{"compound": "rock-salt ZrS", "space_group": "Fm-3m", "method": "LDA", "volume [Å³ per atom]": 16.9, "lab value": "ZrS (P4/nmm): volume = 19.88 Å³/atom (diffraction)"}
{"compound": "In3GaP2As2", "space_group": "C2", "method": "PET-MAD-S 1.6+D3(BJ) (machine-learned potential)", "volume [Å³ per atom]": 25.3}
{"compound": "Sc3Ga3WO12", "space_group": "R3", "method": "HSE06", "volume [Å³ per atom]": 10.9}
{"compound": "Te3Zr", "space_group": "P4/mmm", "method": "MACE-MPA-0 (machine-learned potential)", "volume [Å³ per atom]": 28.9, "lab value": "Te3Zr (P21/m): volume = 28.95 Å³/atom (293 K, diffraction)"}
{"compound": "HfTi2Pt4Sb4", "space_group": "Fmm2", "method": "HSE06", "volume [Å³ per atom]": 21.6}
{"compound": "Fr2LiNaTe2", "space_group": "P-4m2", "method": "r2SCAN", "volume [Å³ per atom]": 39.5}
{"compound": "Al3InP3Sb", "space_group": "Pmm2", "system": "uniaxial strain ε = +1% along [001]", "method": "MACE-MPA-0 (machine-learned potential)", "volume [Å³ per atom]": 24.2}
{"compound": "NbO3Rb", "space_group": "P4mm", "method": "MS0", "volume [Å³ per atom]": 16.6, "lab value": "NbO3Rb (P-1): volume = 17.24 Å³/atom (diffraction)"}